Calculated properties

Sr3MgIn (space group C2/c), Sn_In, 1-in-6 replacement | rMS-RPBEl | density of states within about 0.4 eV of the Fermi energy: 0.706 states/eV per atom
HoCr6Ge6 (space group P6/mmm) | hybrid DFT (HSE06) | density of states within about 0.4 eV of the Fermi energy: 0.479 states/eV per atom | degree of spin polarisation around EF: -21.95 % | maximum spin magnetic moment on a single atom: 3.515 μ_B
YGa5Al (space group P4/mmm), Ca_Y, x_Ca = 25% | hybrid DFT (HSE06) | density of states within about 0.4 eV of the Fermi energy: 0.321 states/eV per atom
Sr2Au2Sb (space group P4/mbm) | DFT (LDA) | density of states within about 0.4 eV of the Fermi energy: 0.426 states/eV per atom
NbRhCu4 (space group F-43m) | vdW-DF-cx | density of states within about 0.4 eV of the Fermi energy: 0.417 states/eV per atom
Fe2P (space group Pnma) | hybrid DFT (HSE06) | density of states within about 0.4 eV of the Fermi energy: 0.163 states/eV per atom | degree of spin polarisation around EF: -17.79 % | maximum spin magnetic moment on a single atom: 2.799 μ_B [experiment: Fe2P (P-62m): ordered moment 2.2 μB (for Fe, the largest, at the site with five P neighbours, by neutron diffraction)]
ScAgAl (space group P-62c) | rMS-RPBEl | density of states within about 0.4 eV of the Fermi energy: 0.455 states/eV per atom
BaScP2O8 (space group P-3m1), neutral H interstitial, 36-atom cell | hybrid DFT (HSE06) | density of states within about 0.4 eV of the Fermi energy: 0.447 states/eV per atom
NbMo2SiC4 (space group P3m1), As substituting for C (next to 3 Nb and 1 Si), 1 in 16 | OFR2 | density of states within about 0.4 eV of the Fermi energy: 0.505 states/eV per atom
Mg2Zn3Al (space group R-3m) | WC | density of states within about 0.4 eV of the Fermi energy: 0.331 states/eV per atom
cobalt arsenide sulfide (space group Pmn2_1) | DFT (LDA) | density of states within about 0.4 eV of the Fermi energy: 0.175 states/eV per atom
La5Pb2O12 (space group C2/m) | DFT-PBEsol | density of states within about 0.4 eV of the Fermi energy: 0.918 states/eV per atom | Hill-averaged shear modulus GH: 43.28 GPa | VRH Young's modulus: 116.2 GPa | Poisson's ratio from the Hill-averaged bulk and shear moduli: 0.342 | polycrystalline longitudinal sound velocity: 5.065 km/s | transverse sound velocity vt of the polycrystalline aggregate: 2.479 km/s
ZrCuAl (space group P31m), Vac_Zr^{0}, 27-atom simulation cell | HSE03+SOC | density of states within about 0.4 eV of the Fermi energy: 0.474 states/eV per atom
Sr2NiGe (space group R3m), Zn_Ge, 1-in-7 replacement | HSE03 | density of states within about 0.4 eV of the Fermi energy: 0.656 states/eV per atom
Ba5TaN4F2 (space group Cm) | DFT-PBEsol (remark: doubtful: it relaxed to a cell whose proportions differ from the given one's by over 8%) | density of states within about 0.4 eV of the Fermi energy: 0.252 states/eV per atom
LaTa2Ir2 (space group I4/mmm) | BLYP | density of states within about 0.4 eV of the Fermi energy: 0.617 states/eV per atom